{"formula": "YCuSi", "sg": "P6₃/mmc", "xc": "DFT-PBEsol", "mean linear thermal expansion at 300 K in the full quasi-harmonic approximation by PBEsol [10⁻⁶/K]": 9.2, "share of the other modes' expansion at 300 K that stiffening modes cancel, by PBEsol [%]": 11}
{"formula": "Yb₂GaTaO₆", "sg": "P2₁/c", "xc": "DFT-PBE", "density [g/cm³]": 9.67, "energy above competing phases [meV/atom]": 3, "cohesive energy [eV/atom]": 5.98}
{"formula": "BaHgO₂", "sg": "P6₃/mmc", "xc": "DFT-HSE06", "computed band gap [eV]": 4.01}
{"formula": "monoclinic molybdenum dioxide", "experimental value": "density = 6.47 g/cm³ (given as specific gravity)", "xc": "DFT-PBEsol", "density [g/cm³]": 6.53, "states at Fermi level [per eV per atom]": 0.18}
{"formula": "Mg(HSO₄)₂·H₂O", "sg": "P2/c", "xc": "r²SCAN+D3", "density [g/cm³]": 2.36, "energy above competing phases [meV/atom]": 26}
{"formula": "silicon diphosphide", "sg": "Pnnm", "xc": "r²SCAN+rVV10", "energy of formation [eV/atom]": -0.14}
{"formula": "NaNbO3", "sg": "R3c", "experimental value": "NaNbO3 (orthorhombic, Pbcm): density = 4.55 g/cm³", "xc": "DFT-r2SCAN", "density [g/cm³]": 4.55, "energy above competing phases [meV/atom]": -51, "cohesive energy [eV/atom]": 5.95}
{"formula": "AgSbN₂F₆", "sg": "P1̄", "xc": "DFT-r2SCAN", "energy of formation [eV/atom]": -1.77}
{"formula": "BaThAt6", "sg": "P21", "xc": "DFT-r2SCAN", "volume [Å³/atom]": 51.8}
{"formula": "Ba₅SrO₂(CO₄)₂", "sg": "P1", "xc": "DFT-r2SCAN", "energy of formation [eV/atom]": -2.54}
{"formula": "Co₃AgN", "sg": "Pm3̄m", "xc": "DFT-r2SCAN", "energy of formation [eV/atom]": 0.10}
{"formula": "BaMnTe₂", "sg": "P4/nmm", "xc": "r²SCAN+rVV10", "net moment [μB/atom]": 0.00}
{"formula": "AlSbO₂F₄", "sg": "P2₁/c", "xc": "DFT-r2SCAN", "density [g/cm³]": 4.57, "cohesive energy [eV/atom]": 4.69}
{"formula": "TiVO₄", "sg": "I4₁md", "xc": "r²SCAN+U", "remark": "the magnetic order is undecided", "net moment [μB/atom]": 0.17}
{"formula": "V₅O₄(PO₄)₂", "sg": "P1̄", "xc": "DFT-r2SCAN", "volume [Å³/atom]": 10.6}
{"formula": "Cr₃TeCl₇", "sg": "P3m1", "xc": "r²SCAN+rVV10", "density [g/cm³]": 3.41, "cohesive energy [eV/atom]": 3.49}
{"formula": "CsRbO", "sg": "C2/m", "case": "orbitals: Cs O Rb", "xc": "r²SCAN+rVV10", "share of Cs s at the bottom of a free layer's empty states [%]": 23, "share of Cs d at the bottom of a free layer's empty states [%]": 5, "share of O s at the bottom of a free layer's empty states [%]": 4, "share of O p at the bottom of a free layer's empty states [%]": 0.0, "share of Rb s at the bottom of a free layer's empty states [%]": 19}
{"formula": "Rb₂NaOsO₆", "sg": "Fmm2", "xc": "r²SCANh", "net moment [μB/atom]": 0.00}
{"formula": "Pb2XeI2F2", "sg": "I4/mmm", "xc": "r²SCAN+rVV10", "density [g/cm³]": 6.47, "energy above competing phases [meV/atom]": 6, "cohesive energy [eV/atom]": 3.02}
{"formula": "ordered Mg₀.₂₅Zn₀.₇₅Te", "sg": "P4̄m2", "experimental value": "Mg0.25Zn0.75Te (alloy, F-43m): band gap = 2.4 eV (UV-vis-NIR transmittance)", "xc": "DFT-HSE06", "computed least direct gap [eV]": 2.45}
{"formula": "CuZn₂AlSe₄", "sg": "I4̄2m", "xc": "r²SCANh", "volume [Å³/atom]": 22.1}
{"formula": "Rb₂FeF₆", "sg": "I4/mmm", "xc": "DFT-PBE", "volume [Å³/atom]": 18.2}
{"formula": "Ra₂FeO₄", "sg": "C2/m", "xc": "DFT-r2SCAN", "volume [Å³/atom]": 18.4}
{"formula": "TaCo₂Ir", "sg": "P4/mmm", "xc": "DFT-r2SCAN", "computed band gap [eV]": 0.00}
{"formula": "CrAg6Ge6", "sg": "P-3m1", "xc": "DFT-PBE", "density [g/cm³]": 7.86, "energy above competing phases [meV/atom]": 214, "cohesive energy [eV/atom]": 3.00, "states at Fermi level [per eV per atom]": 0.41}
{"formula": "lithium tungstate", "sg": "Cmcm", "xc": "DFT-PBE", "computed least direct gap [eV]": 4.95}
{"formula": "Mn₅GeO₈", "sg": "Imm2", "xc": "DFT-r2SCAN", "largest atomic moment [μB]": 3.91, "magnetisation [T]": 0.26, "size of the spin polarisation at Fermi level [%]": 28}
{"formula": "SrPdCl₆", "sg": "C2/c", "xc": "r²SCAN+rVV10", "density [g/cm³]": 3.43, "energy above competing phases [meV/atom]": -37, "cohesive energy [eV/atom]": 3.27}
{"formula": "Ag₂Zn₂TeO₆", "sg": "C2/m", "xc": "r²SCANh", "net moment [μB/atom]": 0.00}
{"formula": "CaEuF₄", "sg": "I4₁/amd", "xc": "DFT-r2SCAN", "volume [Å³/atom]": 14.9}
{"formula": "ZnAl2GeN4", "sg": "Cmc21", "xc": "DFT-r2SCAN", "energy of formation [eV/atom]": -0.97}
{"formula": "Li₃Al", "sg": "P6₃/mmc", "case": "no spin", "xc": "DFT-r2SCAN", "density [g/cm³]": 1.14, "cohesive energy [eV/atom]": 2.12, "states at Fermi level [per eV per atom]": 0.44}